r2SCAN predicts that tetragonal Ni3Be2Zn3 intermetallic (P4/mmm, No. 123) has a shear modulus of 65 GPa and a Young's modulus of 168 GPa.
r2SCAN gives hexagonal niobium indium lead sulfide Nb2In2Pb13S3 (P-6m2, No. 187) a density of 9.77 g/cm³, an energy above competing phases of 22 meV/atom, a cohesive energy of 3.47 eV/atom and a states at Fermi level of 0.39 per eV per atom.
PBE predicts that MgNi11H6 (P31m) has a density of 7.61 g/cm³, an energy above competing phases of 29 meV/atom, a cohesive energy of 3.78 eV/atom and a states at Fermi level of 0.70 per eV per atom.
r2SCAN predicts that ScIn (P4/mmm) has a formation energy of -0.56 eV/atom.
PBE predicts that rock-salt HgSe (Fm-3m) has a volume of 24.3 Å³/atom. Measurements on HgSe (F-43m) find a volume of 28.07 Å³/atom (diffraction).
r2SCAN gives monoclinic cesium copper beryllium fluoride Cs2CuBeF6 (P2_1/m, No. 11) a largest atomic moment of 0.78 μB, a magnetisation of 0.00 T and a lead of parallel spins over the best other order of -1 meV per magnetic atom.
r2SCAN+rVV10 predicts that HfTe2 (P63mc) has a magnetic moment of 0.00 μB/atom.
r2SCAN gives orthorhombic tantalum vanadium nickel silicide Ta4V2Ni3Si3 (Amm2, No. 38) a volume of 13.5 Å³/atom.
PBE predicts that orthorhombic titanium iron hydride TiFeH2 (Cmmm, No. 65) (spin polarization neglected) has a shear modulus of 76 GPa and a Young's modulus of 202 GPa.
r2SCAN predicts that orthorhombic Ba2La2Cu2ZnSiO10 (Aea2, No. 41) has a formation energy of -2.55 eV/atom.
PBE predicts that tetragonal LaAsO4 (I4_1/a, No. 88) has a magnetic moment of 0.00 μB/atom.
r2SCAN predicts that monoclinic sodium ytterbium lutetium oxide NaYb4LuO6 (C2/m, No. 12) has a formation energy of -3.11 eV/atom.
HSE06 gives Rb5OCl3 (P4/mmm) a calculated least direct gap of 1.59 eV.
r2SCAN predicts that orthorhombic Hf6CoBe2 intermetallic (Immm, No. 71) has a magnetic moment of 0.00 μB/atom.
r2SCAN+U gives monoclinic manganese uranium oxide Mn2UO6 (C2/m, No. 12) a largest atomic moment of 3.28 μB, a magnetisation of 0.00 T and a lead of parallel spins over the best other order of -13 meV per magnetic atom.
r2SCAN+U gives orthorhombic calcium manganese oxide CaMn2O4 (Fddd, No. 70) a formation energy of -2.42 eV/atom.
r2SCAN predicts that cubic CaMgNi4 intermetallic (F-43m, No. 216) has a largest atomic moment of 0.39 μB, a magnetisation of 0.19 T, a size of the spin polarisation at Fermi level of 46 % and a lead of parallel spins over the best other order of 9 meV per magnetic atom.
r2SCAN gives triclinic sodium manganese iron antimonide Na5Mn4Fe2Sb6 (P1, No. 1) a formation energy of -0.34 eV/atom.
r2SCAN gives tetragonal Nb2Al intermetallic (I4/mmm, No. 139) (spin polarization neglected) a density of 6.76 g/cm³, a cohesive energy of 5.68 eV/atom and a states at Fermi level of 1.12 per eV per atom. Measurements on Nb2Al (P42/mnm) find a density of 6.87 g/cm³.
r2SCAN predicts that triclinic KEuAlNbO6 (P1, No. 1) (remark: the magnetic order is undecided) has a magnetic moment of 0.60 μB/atom.
r2SCAN+U predicts that Ra4FeO5 (Cmcm) has a formation energy of -2.40 eV/atom.
PBE predicts that hexagonal CaPd2Al3 intermetallic (P6/mmm, No. 191) has a density of 5.07 g/cm³, an energy above competing phases of -23 meV/atom, a cohesive energy of 4.04 eV/atom and a states at Fermi level of 0.37 per eV per atom.
r2SCAN gives monoclinic Au4In intermetallic (P2_1/m, No. 11) a volume of 18.2 Å³/atom.
r2SCAN predicts that orthorhombic SiO2 (Pmc2_1, No. 26) has a magnetic moment of 0.00 μB/atom.
HSE06 gives orthorhombic RaBiO2Br (Cmcm, No. 63) a calculated band gap of 4.08 eV.
r2SCAN+rVV10 predicts that orthorhombic CrSeCl (Pmmn, No. 59) (remark: the magnetic order is undecided) has a magnetic moment of 1.00 μB/atom.
r2SCAN gives monoclinic thallium copper iron oxide Tl4Cu2Fe4O9 (C2, No. 5) a magnetic moment of 0.00 μB/atom.
r2SCAN predicts that monoclinic nickel iron vanadium oxide NiFe2VO6 (C2, No. 5) has a largest atomic moment of 3.75 μB, a magnetisation of 0.00 T and a lead of parallel spins over the best other order of -160 meV per magnetic atom.
r2SCAN gives tetragonal rubidium indium tin arsenide RbIn2Sn2As5 (P-4m2, No. 115) a density of 5.12 g/cm³, an energy above competing phases of 96 meV/atom, a cohesive energy of 2.91 eV/atom and a states at Fermi level of 0.17 per eV per atom.
PBEsol, harmonic predicts that BaY2O4 (Fd-3m) has a lowest optical phonon at Γ (negative if imaginary) by PBEsol of 108 cm⁻¹, a highest phonon at Γ without the LO shift by PBEsol of 556 cm⁻¹, a lowest phonon among the waves that double the cell (negative if imaginary) by PBEsol of 54 cm⁻¹, a most imaginary phonon (negative, or 0 if there is none) by PBEsol of 0 cm⁻¹, a top of the phonon spectrum by PBEsol of 556 cm⁻¹ and a mean phonon frequency by PBEsol of 277 cm⁻¹.
PBE against the same mixture predicts that CsRbAu2 (C2/c) (compare: mixture) has an energy in PBE above the mixture of its competing phases of 27 meV per atom.
r2SCAN+rVV10 gives tetragonal rubidium oxide Rb2O (P4_2/mnm, No. 136) a density of 3.51 g/cm³ and a cohesive energy of 2.54 eV/atom. As measured, Rb2O (Fm-3m) has a cohesive energy of 179.8 kcal/mol (experimental atomization energy per formula unit). As measured, Rb2O (cubic, Fm-3m) has a density of 4 g/cm³ (298 K).